With MACE-MPA-0 (machine-learned potential), we obtain for LaYInAl [F-43m] (remark: without LO-TO splitting) a highest phonon wavenumber at q = 0 (without LO–TO splitting) of 186 1/cm.

With r2SCAN, we obtain for BaSiN2 [I-42d] a V/N of 14.4 Å^3/atom. Experimentally, BaSiN2 (Cmce) has a volume of 15.09 Å³/atom (150 K, diffraction).

Calculations on CoSnCl6 [R-3] with PBEsol+DMFT yield a maximum dynamically screened moment of a d shell in the paramagnetic state of 2.823 μB and a largest instantaneous d-electron local moment of 2.860 μB.

With PBEsol, we obtain for HgIn2Te3Se [Cm, No. 8] a m_e* of 0.07 m_0.

With r2SCAN, we obtain for PbMg4Te3Se2 [C2/m, No. 12] a frequency of the lowest Γ-point optical mode (negative values denote imaginary frequencies) of 53.22 1/cm.

With r2SCAN, we obtain for PdNi [R-3m] a magnetic moment of 0.59 μB/atom.

Calculations on MgAgCl3 [P-31m, No. 162] (+2.4% biaxial strain parallel to (11-20)) with PBEsol (remark: without LO-TO splitting) yield a highest phonon wavenumber at q = 0 (without LO–TO splitting) of 301 1/cm.

Calculations on NbAg4 [I4/m, No. 87] (-2% biaxial strain parallel to (001)) with PET-OMAD-S (machine-learned potential) yield a V/N of 16.5 Å^3/atom.

With MS-B86bl, we obtain for Sr2ZrFeO6 [Fm-3m] (remark: doubtful) a V/N of 12.5 Å^3/atom.

Calculations on MgCdS2 [P4/mmm] with rSCAN yield a V/N of 19.1 Å^3/atom.

Calculations on La2AgZn3 [P-6m2, No. 187] with PET-OMAD-S (machine-learned potential) (remark: doubtful: it relaxed to a cell whose proportions differ from the given one's by over 8%) yield a frequency of the lowest Γ-point optical mode (negative values denote imaginary frequencies) of 46.27 1/cm.

With r2SCAN, we obtain for ScYN2 [Pmmn] a V/N of 13.1 Å^3/atom.

With PBEsol, we obtain for Ti3TaNb2Mn3Ru3 [Cmm2, No. 35] a density of states N(E) averaged over approximately E_F ± 0.4 eV of 0.373 states/eV per atom, an isotropic shear modulus μ (Hill approximation) of 103.5 GPa, a modulus of elasticity (Hill average) of 271.0 GPa, a highest zone-center phonon frequency of the computed cell of 341.8 1/cm, a ΔH_mix relative to TiNbMnRu (P4mm) and TiTaMnRu (P4mm) of 0.18 meV per atom and a ν_H of 0.309.

Calculations on YInAl2N4 [I-4, No. 82] (+3% biaxial strain parallel to (001)) with PBEsol on HSE06 bands+SOC yield an electron mobility (directional average, 300 K) of 464.8 cm²/(V s), an electron mobility at 300 K averaged over directions in the strained plane of 507.1 cm²/(V s) and a μ_e,⊥(300 K) along the strain-plane normal of 380.2 cm²/(V s).

With revM11, we obtain for ordered HgS0.25Se0.75 [Cm, No. 8] (same cell size and shape as Cd4SSe3) a theoretical E_g^dir of 3.948 eV.

With CHGNet 0.3.0 (machine-learned potential), we obtain for Sr2Mn2OTe2F2 [I4/mmm, No. 139] (-0.5% strain applied along the [110] axis) a strain energy per atom of 0.099 meV per atom and an axial stress under uniaxial loading (tensile positive) of -0.268 GPa.

With HISS, we obtain for NbTi5C6 [P-3m1] (+1.5% uniaxial strain along [0001]) a V/N of 10.2 Å^3/atom.

Calculations on Ta3P5 [Cmcm, No. 63] (+1.5% biaxial strain parallel to (010)) with PET-MAD-S 1.6 (machine-learned potential) yield a strain energy per atom of 4.420 meV per atom and a half-trace of the in-plane stress tensor (compression negative) of 2.584 GPa.

With r2SCAN, we obtain for Zr6Ag3Al2In [Cmmm, No. 65] a density of states N(E) averaged over approximately E_F ± 0.4 eV of 0.729 states/eV per atom, a highest zone-center phonon frequency of the computed cell of 291.5 1/cm and a ΔH_mix relative to Zr2AgAl (P4/mmm) and Zr2AgIn (P4/mmm) of 8.777 meV per atom.

Calculations on Fe7Al2 [P-3m1, No. 164] with PBEsol yield a bulk modulus of 169 GPa.

Calculations on MgHfAgZn [F-43m, No. 216] with r2SCAN yield a heat of formation of -0.11 eV/atom.

With r2SCAN, we obtain for Zr2WTa3 [R-3m] a density of states N(E) averaged over approximately E_F ± 0.2 eV of 1.428 states/eV per atom, an intraband plasma frequency ω_p (isotropic average) of 3.845 eV, a free-carrier plasma energy in the ab plane of 3.792 eV, a free-carrier plasma energy in the c direction of 3.949 eV, a (ρλ)_avg over directions of 9.894 10⁻¹⁶ Ω m² and an in-plane ρ_0 × λ (⊥ c) of 10.37 10⁻¹⁶ Ω m².

With PBEsol, we obtain for AlInGaAsP2 [C2221] a heat of formation of -0.35 eV/atom.

With r2SCAN, we obtain for ZnSnF6 [P312] a heat of formation of -2.68 eV/atom.

Calculations on Ga6P2As3Sb [P-4m2, No. 115] with HSE06 yield a frequency of the lowest Γ-point optical mode (negative values denote imaginary frequencies) of 51.71 1/cm.

With PET-OMat-S (machine-learned potential), we obtain for GaGe2Sb [I-42d, No. 122] a V/N of 27.2 Å^3/atom.

With r2SCAN, we obtain for Rb2AcYTe3S [Pm] a mean clamped-ion dielectric constant of 5.115 and an isotropically averaged refractive index n(λ → ∞) of 2.262.

Calculations on Pb4S2SeTe [C2/m, No. 12] with PBEsol yield a V/N of 28.1 Å^3/atom.

With r2SCAN-L, we obtain for Zr3RuCd2 [P4/mmm] (on the lattice of Ti3RuCd2) a density of states N(E) averaged over approximately E_F ± 0.2 eV of 0.716 states/eV per atom.

Calculations on LiAlC [F-43m] with PET-OMat-S+D3(BJ) (machine-learned potential) yield a V/N of 9.5 Å^3/atom.

With HSE06, we obtain for Ca3SeC3 [Cmmm] (+1.5% uniaxial strain along [010], other dimensions held) (remark: without LO-TO splitting) a highest phonon wavenumber at q = 0 (without LO–TO splitting) of 1666 1/cm.

With SG4, we obtain for Sr3SbBr3 [Pm-3m] a m_e* of 0.37 m_0.